Calculated properties

| Crystal | Symmetry | Theory | Bulk modulus [GPa] | experiment |
|---|---|---|---|---|
| Rb2Ba3Au18 | R-3m, No. 166 | r2SCAN+rVV10 | 60 | - |
| Li24CuZn7P4 | P3m1, No. 156 | PBEsol | 42 | - |
| Co5Ni3 | Cmmm, No. 65 | r2SCAN | 219 | - |
| Sc3Co3Al2Te | P4/nmm, No. 129 | PBEsol | 102 | - |
| frankdicksonite (BaF2) | - | r2SCAN | 61 | bulk modulus 57 GPa |
| Sc2HfCo4Ge2Si2 | Immm, No. 71 | r2SCAN | 140 | - |
| Pt8Zn6Te | P4/mmm, No. 123 | r2SCAN | 178 | - |
| Zn2GeS4 | I-42m, No. 121 | r2SCAN | 47 | - |
| FrSbS3 | P21 | r2SCAN+rVV10 | 17 | - |
| Sn5Ge | P42/n, No. 86 | r2SCAN | 44 | - |
| Mn16Ni3ZnBi8 | P422 | r2SCAN | 62 | - |
| CsPdGa2 | R-3m, No. 166 | r2SCAN+rVV10 | 40 | - |
| InBO3 | R32, No. 155 | r2SCAN | 163 | InBO3 (R-3c): bulk modulus 158 GPa (synchrotron powder XRD in a diamond anvil cell at room temperature) |
| Na7Be8MnSiO4(AsO4)7 | P1, No. 1 | r2SCAN | 71 | - |
| MgHf3Zn2Al18 | Pmm2 | r2SCAN | 100 | - |
| Mg3TeSe2 | Cmcm | r2SCAN+rVV10 | 61 | - |
| Ba2Ir3O10 | C2/m, No. 12 | r2SCAN | 131 | - |
| HgFe2O4 | Fd-3m | r2SCAN+rVV10 | 169 | - |
| Cr5C4 | I4/m, No. 87 | r2SCAN | 194 | - |
| NaPt4Si3 | P4/mmm, No. 123 | r2SCAN | 161 | - |
| Pt3AuSb8 | R-3, No. 148 | r2SCAN | 106 | - |
| AlZr3GeSiSe3 | Pmn21, No. 31 | r2SCAN | 112 | - |
| Bi3Sb2I5F10 | P-1 | r2SCAN+D4 | 16 | - |
| MgAl4As4Te | Cmc21, No. 36 | r2SCAN+rVV10 | 67 | - |
| Li4Ba2CaSi2N6 | C2/m, No. 12 | r2SCAN | 92 | - |
| zircon-type LuVO4 | - | r2SCAN+rVV10 | 156 | bulk modulus 147 GPa (powder, high-pressure X-ray diffraction in methanol-ethanol) |
| Zr24N31 | Pm, No. 6 | r2SCAN | 204 | - |
| PdMo13S26 | R3, No. 146 | r2SCAN+rVV10 | 56 | - |
| Mg29In2Te32 | P-42m, No. 111 | r2SCAN+rVV10 | 35 | - |
| KSn2Ge3 | C2/m, No. 12 | r2SCAN | 41 | - |
| ZnBeGe2N4 | I-4 | r2SCAN+rVV10 | 200 | - |
| Rb2HfF6 | P-3m1, No. 164 | r2SCAN | 28 | - |